DFT results

r²SCAN predicts that Ir2 K1 P2 (I4/mmm, tetragonal) has a formation energy per atom of -0.74 eV/atom. r²SCAN+rVV10 predicts that H7 P1 Si7 (Pm, monoclinic) has a net magnetic moment μ of 0.00 μB/atom. r²SCAN+rVV10 predicts that NaCl-type NaH has a volumetric mass density of 1.46 g/cm^3, an energy relative to competing phases of -298 meV per atom and a cohesive energy (E_coh) of 2.03 eV/atom. When NaH (Fm-3m) is measured, the density is 1.396 g/cm³ (rock-salt) and the cohesive energy is 91.8 kcal/mol (298 K). r²SCAN+rVV10, for the best-conducting or the mean polarisation predicts that Zr5Te4 (I4/m) (remark: above a zero of ε1 at 1.29 eV that is too damped to count) has a lowest plasmon energy for the electric field along the most conductive direction or averaged over directions of 18.33 eV. r²SCAN, of the electrons alone, at long wavelengths gives Nb2TeO7 (P21/c) a refractive index anisotropy (Δn) of 0.157 and a RI of 2.342. r²SCAN gives K1 Mo1 Nb1 O6 (R3m, rhombohedral) a net magnetic moment μ of 0.00 μB/atom. PBEsol gives Pd1 Pt1 Y2 (Fm-3m, cubic) (wavelength: 633, thickness: 10) a b* of 13, a chroma C* of 14, a solar-weighted absorptance of a planar surface of 41 %, a daylight transmittance at a film thickness of 10 nm of 42 %, a width of the hyperbolic energy window of 0.00 eV and a reflectance contrast between polarisations at 633 nm of 0 points. r²SCAN predicts that Nb1 Se4 (Pccm, orthorhombic) has a volumetric mass density of 4.47 g/cm^3, an energy relative to competing phases of 60 meV per atom, a cohesive energy (E_coh) of 3.90 eV/atom and an electronic DOS g(E_F) of 0.23 per eV per atom. r²SCAN predicts that tetragonal LiErO2 (remark: 4f moments left out) has a net magnetic moment μ of 0.00 μB/atom. r²SCAN predicts that Li4NBr (R-3m) has an ε(0) of 9.5. HSE06 predicts that ordered Ta0.5Nb0.5S3 (P-1, triclinic) has a calculated minimum vertical gap between the valence and conduction bands of 1.33 eV. r²SCAN+rVV10 gives B1 Be1 O10 P3 (P21, monoclinic) a net magnetic moment μ of 0.00 μB/atom. r²SCAN predicts that Be4 C3 Mo1 (P63/mmc, hexagonal) has an average volume per atom of 7.5 Å³/atom. r²SCAN gives grumiplucite (Bi2HgS4) (C2/m) an average volume per atom of 26.2 Å³/atom. Measurements on it find a volume of 25.32 Å³/atom (diffraction). r²SCAN+rVV10 predicts that Ba1 O2 Zn1 (P3121, trigonal) has a formation energy per atom of -2.31 eV/atom. HSE06 predicts that Cr1 Rb1 Se2 (R-3m, rhombohedral) has a calculated minimum vertical gap between the valence and conduction bands of 2.13 eV. r²SCAN+rVV10 predicts that Pb2 Po1 Se1 (P4/mmm, tetragonal) has a calculated bandgap of 0.26 eV. r²SCAN gives Ba2 F1 N1 (P-3m1, trigonal) a calculated bandgap of 1.83 eV. r²SCAN+rVV10, for the best-conducting or the mean polarisation gives Ba1 Bi2 Zn1 (I4/mmm, tetragonal) a lowest plasmon energy for the electric field along the most conductive direction or averaged over directions of 11.51 eV. r²SCAN+rVV10 gives Al1 Cl1 Se1 (P21/m, monoclinic) a formation energy per atom of -1.36 eV/atom. the Bethe-Salpeter equation (on r²SCAN's bands) predicts that Li2VO2N (Imm2) has a BSE-calculated electron–hole binding energy of the lowest-lying spin-singlet exciton of 1.305 eV, an E(first bright exciton) − E(S_1) of 18 meV, a total oscillator strength of the first bright excitonic transition of 5.10 per nm³ and an energy of the lowest singlet exciton relative to the lowest triplet of 79.6 meV. r²SCAN predicts that Cu4 Lu5 Y1 (P4/mmm, tetragonal) has a lowest optic-mode frequency ω_opt,min of 35 cm^-1, an ω_max(Γ) without LO-TO splitting of 138 cm^-1 and an Y vibrational wavenumber (in phase with its own images) of 87 cm^-1. r²SCAN+rVV10 gives Te3 Tl1 (Cmcm, orthorhombic) a width of the hyperbolic energy window of 2.43 eV, a chroma C* of 9, a lightness in CIE L*a*b* colour space of 87, an a* (CIE 1976 L*a*b*) of -3, a b* of 9 and a lowest of the three principal plasma energies of 0.34 eV. r²SCAN predicts that tetragonal zircon BiVO4 has an electronic part of the relative permittivity (ε_el) of 5.34, a lowest optic-mode frequency ω_opt,min of 65 cm^-1, a highest phonon frequency at Γ with the non-analytical term correction of 928 cm^-1 and a width of the range with a negative dielectric constant within the 770–1250 cm⁻¹ window of 123 cm^-1. r²SCAN+rVV10 gives SnPO3F3 (P2/c) a ¹¹⁹Sn quadrupole splitting of 2.62 mm/s. PBEsol gives CsCl-type YIn an intrinsic (phonon-limited) resistivity along the easy transport direction at room temperature of 27.66 micro-ohm cm, a resistivity anisotropy ρ_max/ρ_min of 1.00, a ρ_ph(77 K) from Ziman's resistivity formula of 5.71 micro-ohm cm, a temperature coefficient of resistivity (TCR) due to electron-phonon scattering at room temperature of 0.345 % per K, a τ_Drude(300 K) of 13.9 fs and a Drude plasma frequency ω_p from PBEsol of 3.57 eV. r²SCAN+D4 predicts that ordered LiI0.4Br0.6 (C2/m, monoclinic) has a formation energy per atom of -1.58 eV/atom. r²SCAN gives B2 Be1 Se4 (Pc, monoclinic) an average volume per atom of 17.2 Å³/atom. r²SCAN+rVV10 gives KNaTeS2 (Cmc21) an average volume per atom of 26.0 Å³/atom. r²SCAN+rVV10 gives Cl1 I1 N2 Zr2 (Pmmn, orthorhombic) a smallest splitting between the lowest and next conduction bands near the conduction band minimum of 0.00 eV, a minimum energy spacing between the highest and second-highest valence bands near the band edge of 0.04 eV and an average in-plane m_h* of 0.34 mₑ. r²SCANh predicts that Tl2CdAs2Te5 (R3m) has a calculated bandgap of 0.65 eV. r²SCAN, from the optical spectrum predicts that Ca7Mg6Si14 (P6/mmm) has a free-carrier plasma frequency ω_p of 2.54 eV.